When Sc$_{3}$AlN$_{4}$ [Pm-3m] (+4.5% biaxial (001) strain at constant perpendicular cell length) is calculated with HSE06 hybrid DFT, the computed minimum direct band gap is 1.518 eV, the energy difference ΔE with respect to the unstrained lattice is 61.81 meV/atom and the ⟨σ$_{∥}$⟩ (tension positive) is 18.34 GPa.

We ran HSE06 hybrid DFT on BeCdSn$_{2}$SbAs$_{3}$ [Cm] (-3.6% biaxial (001) strain at constant perpendicular cell length) and found that its computed minimum direct band gap is 0.596 eV.

When unstrained Sr2CuInO3Se (P4/nmm) is measured, the band gap is 1.88 eV (powder, diffuse reflectance). When Sr2CuInO3Se [P4/nmm] (on the lattice of Sr2CuInO3S) is calculated with HISS+SOC, the computed minimum direct band gap is 2.528 eV.

We ran LAK on CdHfO$_{3}$ (cadmium hafnate) [Cmcm] and found that its computed minimum direct band gap is 3.512 eV.

When HgZn$_{3}$SeTe$_{3}$ [R3m] is calculated with HSE06 hybrid DFT, the computed minimum direct band gap is 0.715 eV.

We ran revPBE0+SOC on CsKNa$_{2}$Te$_{2}$ [P-3m1] and found that its computed minimum direct band gap is 3.451 eV.

When MgZn4Se2Te3 [R3m] is calculated with HSE12, the computed minimum direct band gap is 1.871 eV.

We ran HSEsol on delafossite YCuO$_{2}$ [R-3m] ([11-20], [1-100] shear strain component = +3%) and found that its computed minimum direct band gap is 3.995 eV.

We ran vdW-DF3-opt1 on InGaSe$_{2}$ [P3m1] and found that its computed minimum direct band gap is 0.231 eV.

When BaWSe$_{4}$ [I4$_{1}$/amd] (ε$_{biax}$ = +2% in the (001) plane) is calculated with r2SCAN meta-GGA, the computed minimum direct band gap is 1.359 eV.

When Mg$_{2}$Cd$_{3}$STe$_{4}$ [R3m] is calculated with GW (G0W0@r2SCAN), the computed minimum direct band gap is 1.976 eV.

When AlInTeS$_{5}$ [P1] (cell parameters taken from InGaTeS$_{5}$) is calculated with TM, the computed minimum direct band gap is 1.873 eV.

We ran HSE12s on half-Heusler TiPtGe (at 15 GPa) and found that its computed minimum direct band gap is 2.779 eV.

When K2TiBr4Cl2 [I4/mmm] is calculated with HSE06 hybrid DFT, the computed minimum direct band gap is 2.557 eV.

When SrMg2Ti2O7 [Imm2] (at 4 GPa) is calculated with DD-r2SCANH+SOC, the computed minimum direct band gap is 5.165 eV.

We ran HSEsol on Pb$_{3}$SnSeTe$_{3}$ [P4/mmm] (remark: doubtful: the gap is so narrow that the bands may be crossed or inverted) and found that its computed minimum direct band gap is 0.024 eV.

We ran r2SCAN+D4 on Ba2BeN2 [I4/mmm] and found that its computed minimum direct band gap is 1.113 eV.

When SrHfO3 (Pnma) is measured, the band gap is 6.1 eV (film, spectroscopic ellipsometry). When SrHfO$_{3}$ (strontium hafnium oxide) [Cmcm] is calculated with evGW@r2SCAN, the computed minimum direct band gap is 5.514 eV.

When AgBSiO$_{4}$ [I-4] is calculated with HSE06 hybrid DFT, the computed minimum direct band gap is 4.978 eV.

We ran r2SCAN0 on Ti$_{3}$N$_{4}$ (trititanium tetranitride) [C2/m] and found that its computed minimum direct band gap is 2.134 eV.

We ran TASK on BeZn$_{3}$S$_{2}$Se$_{2}$ [Cmm2] (ε$_{biax}$ = -0.5% in the (001) plane) and found that its computed minimum direct band gap is 3.755 eV.

When CsLaTe$_{2}$ [R3m] (-1.2% [11-20] uniaxial strain) is calculated with rVV10, the computed minimum direct band gap is 1.924 eV.

We ran HSE06 hybrid DFT on HfSiSe$_{4}$ [I4$_{1}$/amd] and found that its computed minimum direct band gap is 1.845 eV.

As measured, unstrained BeTe (F-43m) has a smallest direct gap of 4.2 eV. When BeTe (beryllium telluride) [P4$_{2}$/mnm] (+2% axial strain along [110] at fixed cross-section) is calculated with r2SCAN meta-GGA, the computed minimum direct band gap is 2.647 eV.